Computed values

Calculations on KNaNiF6 (space group #216) with DFT (PBE) (remark: doubtful) yield a directional harmonic mean hole mass ⟨1/mh*⟩⁻¹ of 6.579 mₑ.
With SevenNet-l3i5 (machine-learned potential), we obtain for WMoSi4 (space group #65) a ΔHf of -0.44 eV atom⁻¹.
Calculations on Co4SiGe (space group #26) with DFT-LDA yield a mean density of states in a window of roughly ±0.4 eV centred on EF of 1.056 states/eV per atom, a spin polarization near the Fermi level of -2.66 % and a maximum local spin moment of 0.104 μ_B.
Calculations on HfZr3Se8 (space group P-3m1) with PBE+D3(BJ) (remark: doubtful: the gap is so narrow that the bands may be crossed or inverted) yield a theoretical direct band gap of 0.246 eV.
Calculations on Al5Sb3As2 (space group Imm2) with PET-MAD-S 1.6 (machine-learned potential) yield a cell volume per atom of 26.8 Å3/atom.
With WC, we obtain for a substitutional silver impurity at the zinc site (Ag(Zn)) in Mg3ZnS4 (space group #221) (1/4 substitution) (remark: doubtful) a total spin magnetic moment of the cell of 0.407 μ_B and a maximum local spin moment of 0.062 μ_B.
With PET-OMat-S+D3(BJ) (machine-learned potential), we obtain for Cu2O (space group Pn-3m) a cell volume per atom of 12.7 Å3/atom. In the lab, it shows a volume of 12.96 Å³/atom (diffraction).
Calculations on Ge2Sb2SeSTe3 (space group #8) with DFT (PBEsol) yield a volumetric mass density of 5.842 g/cc, an average nearest-neighbor distance of 2.695 Å, an a-axis length of 13.08 Å, a unit-cell parameter b of 5.784 Å, a c-axis length of 9.309 Å and a conventional unit cell angle β of 134.6 deg.
Calculations on a neutral vacancy on the zinc sublattice (V(Zn)) in Zn4SO3 (space group #215) (32 atoms per supercell, pure elements as reference) with SevenNet-0 (machine-learned potential) yield a formation enthalpy of 3.45 eV.
With PBEsol0, we obtain for Ge3Si5 (space group #38) (biaxially strained by +4.5% in the (001) plane) (remark: doubtful) a theoretical maximum bandgap in the neighbourhood of the Fermi energy of 0.939 eV and a theoretical gap between the highest occupied and lowest unoccupied levels of 0.939 eV.
With SevenNet-l3i5+D3(BJ) (machine-learned potential), we obtain for Te4Se5 (space group #1) an elastic Debye temperature θD of 122.5 K.
With DFT (PBEsol), we obtain for HfNbC2 (space group #166) a ΔHf of -0.84 eV atom⁻¹.
Calculations on Ge3Sn3N8 (space group #166) with DFT (PBE) yield a ΔHf of 0.22 eV atom⁻¹.
Calculations on the WAl12(001) surface (space group #204) (film thickness 7.6 Å) with DFT (PBEsol) (remark: doubtful) yield a mean density of states in a window of roughly ±0.2 eV centred on EF of 0.391 states/eV per atom.
With DFT (PBE), we obtain for C substituting for N in BN (space group Fmm2) (1 in 12) a total spin magnetic moment of the cell of 1 μ_B and a maximum local spin moment of 0.178 μ_B.
Calculations on a substitutional aluminum impurity at the tin site (Al(Sn)) in half-Heusler HfNiSn (1/8 substitution) with DFT-LDA yield a theoretical maximum bandgap in the neighbourhood of the Fermi energy of 0.443 eV and a theoretical gap between the highest occupied and lowest unoccupied levels of 0.000 eV. Measurements on HfNiSn (F-43m) find a band gap of 0.49 eV (roughly, above 200 K, from the activation of conduction, on a single crystal).